{"compound": "CuPt-ordered Ga2PAs(11-20) surface", "system": "4.0-Å-thick slab", "method": "GGA-PBE", "valence band maximum below the vacuum level [eV]": 5.40}
{"compound": "rock-salt MgSe(001) surface", "system": "8.2-Å-thick slab", "method": "GGA-PBE", "electron affinity [eV]": 3.48}
{"compound": "Ti3Ta3Al2C4", "space_group": "No. 156", "method": "r²SCAN", "unit cell dimension a [angstrom]": 3.105, "c lattice constant [angstrom]": 18.71}
{"compound": "RbFe2As2", "space_group": "I4/mmm", "system": "Sr substituting for Rb, 1 in 5", "method": "GGA-PBEsol", "unit cell dimension a [angstrom]": 3.735, "c lattice constant [angstrom]": 13.81, "mean distance between the dopant and its 20 nearest neighbours [angstrom]": 3.672, "ΔV/V (per-atom volumes) [%]": -2.795}
{"compound": "NiCuAl3(11-20) surface", "space_group": "No. 156", "system": "4.1-Å-thick slab", "method": "GGA-PBE", "avg. NN distance rNN [angstrom]": 2.450, "film thickness (nucleus to nucleus) [angstrom]": 2.204, "minimum distance between any two atoms [angstrom]": 2.435}
{"compound": "Ta2NbC3", "space_group": "P-3m1", "method": "optB88-vdW", "DOS within ~0.4 eV of EF [states/eV per atom]": 0.326}
{"compound": "Ga4Se2STe3", "space_group": "No. 8", "method": "r2SCAN+D3(BJ)", "DOS within ~0.4 eV of EF [states/eV per atom]": 0.214}
{"compound": "Ge3Si3N8", "space_group": "No. 166", "method": "r²SCAN", "remark": "doubtful: it includes the strain energy of another functional's geometry", "E_form [eV/atom]": -0.58}
{"compound": "Mo2SSeTe2", "space_group": "No. 156", "system": "bismuth at the sulfur position (Bi(S)), 1 of 4 replaced", "method": "GGA-PBE", "remark": "doubtful: it includes the strain energy of another functional's geometry", "substitution energy [eV]": 1.87}
{"compound": "Si4Ge3Sn", "space_group": "No. 156", "method": "GFN1-xTB (tight binding)", "DOS within ~0.4 eV of EF [states/eV per atom]": 0.141}
{"compound": "NbO2", "space_group": "No. 70", "method": "DFT-LDA", "mean atomic volume [A^3/atom]": 11.4, "lab value": "NbO2 (I41/a): volume = 11.59 Å³/atom (diffraction)"}
{"compound": "WGeSi(100) surface", "space_group": "No. 107", "system": "8.1-Å-thick slab", "method": "GGA-PBEsol", "work function [eV]": 4.93}
{"compound": "marcasite-type FeSe2(010) surface", "space_group": "No. 58", "system": "11.6-Å-thick slab", "method": "GGA-PBEsol", "remark": "doubtful", "work function [eV]": 4.98}
{"compound": "LiBeAs(100) surface", "space_group": "No. 129", "system": "7.5-Å-thick slab", "method": "DFT-LDA", "electron affinity [eV]": 3.09}
{"compound": "BN", "space_group": "P-6m2", "system": "C substituting for N (site 1 of 2), 12.5% C", "method": "mBJ", "net spin magnetic moment per cell [Bohr magnetons]": 1, "maximum site-projected spin moment [Bohr magnetons]": 0.336}
{"compound": "CdHgSe2", "space_group": "No. 156", "system": "aluminum at the cadmium position (Al(Cd)) (site 2 of 2), 1 of 8 replaced", "method": "GGA-PBEsol", "unit cell dimension a [angstrom]": 4.317, "c lattice constant [angstrom]": 14.14, "mean distance between the dopant and its 4 nearest neighbours [angstrom]": 2.455, "ΔV/V (per-atom volumes) [%]": -0.306}